Calculated properties

[DFT-r2SCAN] Co₂TaGe (I4/mmm, tetragonal) (remark: the magnetic order is undecided): largest atomic moment = 1.15 μB, magnetisation = 0.00 T, size of the spin polarisation at Fermi level = 0.00 %, lead of parallel spins over the best other order = -5 meV per magnetic atom
[DFT-r2SCAN] L12 FePd₃: largest atomic moment = 3.57 μB, magnetisation = 0.90 T, size of the spin polarisation at Fermi level = 48 %, lead of parallel spins over the best other order = 87 meV per magnetic atom [experimental value: ordered moment = 3 μB (for Fe, neutron diffraction), saturation moment per atom = 1.09 μB (experimental moment per formula unit)]
[r2SCAN+U] Na₂Ni₂Mo₃O₁₂ (Pna2₁, orthorhombic) (remark: the magnetic order is undecided): largest atomic moment = 1.70 μB, magnetisation = 0.00 T, lead of parallel spins over the best other order = -1.9 meV per magnetic atom
[DFT-r2SCAN] MnRhSb (P4/nmm, tetragonal) (remark: the magnetic order is undecided): largest atomic moment = 4.12 μB, magnetisation = 0.00 T, size of the spin polarisation at Fermi level = 0.00 %, lead of parallel spins over the best other order = -1 meV per magnetic atom [experimental value: MnRhSb (C1_b half-Heusler, F-43m): saturation moment per atom = 1.21 μB]
[DFT-r2SCAN] EuYRh6B4 (Pmmm) (remark: the magnetic order is undecided): largest atomic moment = 6.72 μB, magnetisation = 0.00 T, size of the spin polarisation at Fermi level = 0.00 %, lead of parallel spins over the best other order = -1 meV per magnetic atom
[DFT-r2SCAN] SrRuO₃ (C2/m, monoclinic) (remark: the magnetic order is undecided): largest atomic moment = 0.89 μB, magnetisation = 0.12 T, size of the spin polarisation at Fermi level = 85 % [experimental value: SrRuO3 (Pnma): ordered moment = 1.4 μB (for Ru, neutron powder diffraction), saturation magnetisation = 0.2 T]
[DFT-r2SCAN] O1-CoO₂ (P3̄m1, trigonal) (remark: the magnetic order is undecided): largest atomic moment = 0.86 μB, magnetisation = 0.00 T
[DFT-r2SCAN] CuPt₃O₄ (Pm3̄n, cubic) (remark: the magnetic order is undecided): largest atomic moment = 0.11 μB, magnetisation = 0.02 T, size of the spin polarisation at Fermi level = 51 %, lead of parallel spins over the best other order = 3 meV per magnetic atom
[r2SCAN+U] Ca₃VO₄ (Pm3̄m, cubic): largest atomic moment = 2.38 μB, magnetisation = 0.00 T, lead of parallel spins over the best other order = -59 meV per magnetic atom
[DFT-r2SCAN] C15 CaIr2 (Fd-3m): largest atomic moment = 0.24 μB, magnetisation = 0.10 T, size of the spin polarisation at Fermi level = 2 %, lead of parallel spins over the best other order = 5 meV per magnetic atom
[r2SCAN+U] Ba₇LaCu₄(CO₄)(AsO₄)₇ (Pm, monoclinic): largest atomic moment = 0.71 μB, magnetisation = 0.00 T, lead of parallel spins over the best other order = -10 meV per magnetic atom
[r2SCAN+U] FeCr(PO₄)₂ (C2/m, monoclinic): largest atomic moment = 3.99 μB, magnetisation = 0.00 T, lead of parallel spins over the best other order = -10 meV per magnetic atom
[r2SCAN+rVV10] MoZn₃In₈Sn₄Sb₁₅Se (Cm, monoclinic) (remark: the magnetic order is undecided): largest atomic moment = 1.92 μB, magnetisation = 0.03 T, lead of parallel spins over the best other order = 0.0 meV per magnetic atom
[r2SCAN+U] LiMg4AlV4O10 (P21/m): largest atomic moment = 2.17 μB, magnetisation = 0.00 T, lead of parallel spins over the best other order = -220 meV per magnetic atom
[DFT-r2SCAN] V₂O(BO₃) (Pnma, orthorhombic): largest atomic moment = 1.82 μB, magnetisation = 0.00 T, size of the spin polarisation at Fermi level = 0.00 %, lead of parallel spins over the best other order = -43 meV per magnetic atom
[r2SCAN+rVV10] CoTaTe₂ (Pmna, orthorhombic): largest atomic moment = 1.05 μB, magnetisation = 0.00 T, size of the spin polarisation at Fermi level = 0.00 %, lead of parallel spins over the best other order = -5 meV per magnetic atom